Computed values

Crystal & Space group & Case & Theory & Calculated band gap [eV] & experiment \\
\hline
HfTiZnIn & #99 & +1.2% biaxial strain in the (001) plane & PBEsol & 0.00 & - \\
In2PAs & #31 & - & HISS & 1.14 & - \\
PtPd & #187 & - & HSE06 & 0.00 & - \\
CuHg2AlSe4 & #82 & - & GW (G₀W₀@HSE06) & 0.65 & - \\
Zn6SeO5 & #157 & - & HSE06 & 2.25 & - \\
GeSi3 & #115 & +0.75% biaxial strain in the (001) plane & HSE06 & 0.96 & - \\
Y2InCu3O6 & #12 & at 8 GPa & HSE06 & 3.44 & - \\
Ca2SSe & #166 & +0.75% biaxial strain in the (0001) plane & rSCAN & 2.58 & - \\
hexagonal potassium antimonide & - & - & GLLB-SC & 2.37 & band gap 1.1 eV (hexagonal, n-type photocathode) \\
Ga2Zn & C2/m & - & HISS+SOC & 0.00 & - \\
oxygen & #63 & - & vdW-DF3-opt1 & 1.05 & - \\
MgAg2Cu & I4/mmm & -1.2% biaxial strain in the (110) plane & LDA (VWN) & 0.00 & - \\
L12 PtNi3 & Pm-3m & +1% biaxial strain in the (110) plane & HSE06 & 0.00 & - \\
silver antimonate & #12 & - & BEEF-vdW & 0.35 & AgSbO3 (phase not stated): band gap 2.3 eV \\
α-PbO2-type titanium dioxide & - & +3.6% shear strain between [001] and [100] & HSE06 & 4.17 & TiO2 (Pbcn): band gap 3.18 eV (powder, nanostructure, valence-loss EELS and UV-VIS diffuse reflectance) \\
LiAgTe & #216 & - & HSEsol & 1.58 & - \\
HfV2Ga4 & I4/mmm & - & WC & 0.00 & band gap 0 eV (a metal, no gap) \\
CuSi2 & P4/mmm & - & PBEsol & 0.00 & - \\
Zr2AuAs4 & P-4m2 & - & LDA & 0.00 & - \\
calcium nitride bromide & #160 & - & evGW0@PBEsol & 3.55 & - \\
Rb2TeO4 & I4/mmm & - & LDA & 1.19 & - \\
SnGe5S2Te4 & #8 & - & revM06 & 1.88 & - \\
WO3 & P21/c & +2.4% shear strain between [001] and [010] & M06-SX & 3.74 & unstrained WO3 (phase not stated): band gap 2.8 eV (indirect, approximate) \\
CaSn2Sb & P4/mmm & - & HSE06 & 0.00 & - \\
HfTiLi2 & #99 & - & r2SCAN & 0.00 & - \\
CaCu4Tl & #216 & - & HSE06 & 0.00 & - \\
scandium aluminate & #167 & - & r²SCANh & 5.46 & - \\
CsLaTl2I6 & #146 & - & HSE06 & 3.92 & - \\
Mg2SbN3 & #36 & on the lattice of Mg2AsN3 & HSE06 & 3.18 & - \\
ScHfTaO6 & #102 & +4.5% uniaxial strain along [100] & r²SCAN+D3(BJ) & 3.88 & - \\
MgZn3O4 & #65 & -2.4% uniaxial strain along [100], other dimensions held & r2SCAN & 2.13 & Mg0.25Zn0.75O (alloy, wurtzite, P63mc): band gap 3.8 eV (film, 300 K, optical absorption) \\
tantalum trialuminide & #221 & - & HSE06 & 0.00 & TaAl3 (I4/mmm): band gap 0 eV (metallic, no gap) \\